YFeIr (Imma)
functional: r²SCAN
calculated band gap: 0.0 eV

PbLaO2Cl (No. 12)
functional: r²SCAN
calculated band gap: 3.4 eV

KLiHgS2 (No. 119)
functional: G0W0 with spin-orbit coupling
calculated band gap: 2.4 eV

beta-Si3N4 (No. 176)
functional: HSE
calculated band gap: 5.8 eV
measured: Si3N4 (amorphous): band gap = 5.0 eV (298 K)

CaPt2O4 (P42/mmc)
functional: r²SCAN
calculated band gap: 0.0 eV

Na2PoTe (No. 63)
functional: r²SCAN+rVV10
calculated band gap: 1.1 eV

NaLaOsH6 (No. 156)
functional: r²SCAN+rVV10
calculated band gap: 1.4 eV

Pb3TiO6 (No. 146)
functional: HSE
calculated band gap: 2.8 eV

TiSnO4 (No. 119)
functional: HSE
calculated band gap: 4.0 eV

La4OsBr4 (No. 15)
functional: r²SCAN
calculated band gap: 0.6 eV

BaPtBr6 (No. 216)
functional: HSE
calculated band gap: 1.8 eV

cotunnite-type CaH2
functional: r²SCAN+rVV10
calculated band gap: 3.5 eV

Cs2NiCl6 (Fm-3m)
functional: HSE
calculated band gap: 1.9 eV

zinc-blende MnSe
functional: HSE
calculated band gap: 3.2 eV
measured: MnSe (F-43m): band gap = 3.4 eV (film)

KGa2AsSe2 (No. 115)
functional: HSE
calculated band gap: 1.7 eV

Nb6PbBi (Pm-3)
functional: r²SCAN
calculated band gap: 0.0 eV

Ge2(SH)2S3 (No. 43)
functional: DD-r²SCANH with spin-orbit coupling
calculated band gap: 4.9 eV

ScGaO3 (C2/m)
functional: r²SCAN
calculated band gap: 4.2 eV

HgCd2Br6 (No. 21)
functional: r²SCAN+rVV10
calculated band gap: 2.3 eV

K3(CO3)F (No. 167)
functional: HSE
calculated band gap: 5.9 eV

Ba3In2O5Cl2 (No. 199)
functional: HSE
calculated band gap: 4.3 eV

Sr3NiC6 (No. 176)
functional: r²SCAN
calculated band gap: 0.8 eV

KGe2H (P63mc)
functional: HSE
calculated band gap: 1.2 eV

NaMg4(AsO4)3 (No. 122)
functional: r²SCAN
calculated band gap: 4.4 eV